crystal, space group, case, method, remark, result, measured
ScLuGa₂O₆, P3̄m1, -, MACE-MPA-0 (machine-learned potential), -, elastic constant C44 112.6 GPa; Poisson's ratio (Hill average) 0.297; longitudinal speed of sound in a polycrystal 6.506 km/s; transverse speed of sound in a polycrystal 3.497 km/s; elastic Debye temperature 511.5 K, -
rocksalt tantalum carbide, -, -, SCAN, -, elastic constant C44 188.3 GPa; Poisson's ratio (Hill average) 0.229; longitudinal speed of sound in a polycrystal 6.715 km/s; transverse speed of sound in a polycrystal 3.981 km/s; elastic Debye temperature 590.5 K, "C44 153 GPa (B1, single crystal, ultrasonics), Poisson's ratio 0.24 (experiment of Brown et al. 1966), Debye temperature 572 K (NaCl type, from elastic constants)"
osbornite (titanium nitride), -, -, RPBE, -, elastic constant C44 155.0 GPa; Poisson's ratio (Hill average) 0.230; longitudinal speed of sound in a polycrystal 9.738 km/s; transverse speed of sound in a polycrystal 5.768 km/s; elastic Debye temperature 888.9 K, "C44 163 GPa (cubic), Poisson's ratio 0.19 (cubic), longitudinal speed of sound 9.4 km/s (Brillouin scattering), transverse speed of sound 5.72 km/s (Brillouin scattering), Debye temperature 650 K"
zinc tin nitride, R3̄m, lattice parameters set to ZnGeN₂ values, MACE-MPA-0 (machine-learned potential), -, elastic constant C44 78.46 GPa; Poisson's ratio (Hill average) 0.347; longitudinal speed of sound in a polycrystal 7.334 km/s; transverse speed of sound in a polycrystal 3.548 km/s; elastic Debye temperature 549.4 K, -
LaNdO3, P3m1, -, SevenNet-0+D3(BJ) (machine-learned potential), -, elastic constant C44 56.73 GPa; Poisson's ratio (Hill average) 0.364; longitudinal speed of sound in a polycrystal 4.868 km/s; transverse speed of sound in a polycrystal 2.249 km/s; elastic Debye temperature 300.6 K, -
LuAl₃C₃, P6₃/mmc, lattice parameters set to ScAl₃C₃ values, DFT (PBEsol), -, elastic constant C44 170.9 GPa; Poisson's ratio (Hill average) 0.190; longitudinal speed of sound in a polycrystal 8.287 km/s; transverse speed of sound in a polycrystal 5.127 km/s; elastic Debye temperature 745.4 K, -
potassium arsenide, P6₃/mmc, -, DFT (PBEsol), -, elastic constant C44 5.25 GPa; Poisson's ratio (Hill average) 0.292; longitudinal speed of sound in a polycrystal 3.275 km/s; transverse speed of sound in a polycrystal 1.775 km/s; elastic Debye temperature 177.7 K, -
wurtzite InAs, P63mc, -, SevenNet-l3i5+D3(BJ) (machine-learned potential), -, elastic constant C44 18.68 GPa; Poisson's ratio (Hill average) 0.329; Vickers hardness (empirical estimate) 3.144 GPa; longitudinal speed of sound in a polycrystal 3.847 km/s; transverse speed of sound in a polycrystal 1.942 km/s; elastic Debye temperature 212.1 K, "InAs (F-43m): Poisson's ratio 0.282 (isotropic average of measured elastic constants), longitudinal speed of sound 4.2 km/s, transverse speed of sound 2.35 km/s, Debye temperature 249 K (bulk value); InAs (sphalerite, F-43m): Vickers hardness 3.3 GPa"
Cu₂InAlS₄, P3̄m1, -, SevenNet-l3i5 (machine-learned potential), -, elastic constant C44 4.26 GPa; Poisson's ratio (Hill average) 0.388, -
FePt₂Pd, P4/mmm, -, PET-OMat-S (machine-learned potential), not the ground state, elastic constant C44 97.01 GPa; Poisson's ratio (Hill average) 0.321; longitudinal speed of sound in a polycrystal 4.273 km/s; transverse speed of sound in a polycrystal 2.195 km/s; elastic Debye temperature 298.1 K, -
ScCo₄Si, P6̄m2, -, MACE-MPA-0 (machine-learned potential), -, elastic constant C44 67.16 GPa; Poisson's ratio (Hill average) 0.320; longitudinal speed of sound in a polycrystal 6.146 km/s; transverse speed of sound in a polycrystal 3.162 km/s; elastic Debye temperature 448.5 K, -
CuZnO2, P3m1, -, SevenNet-0 (machine-learned potential), -, elastic constant C44 21.86 GPa; Poisson's ratio (Hill average) 0.413; longitudinal speed of sound in a polycrystal 5.264 km/s; transverse speed of sound in a polycrystal 2.024 km/s; elastic Debye temperature 298.0 K, -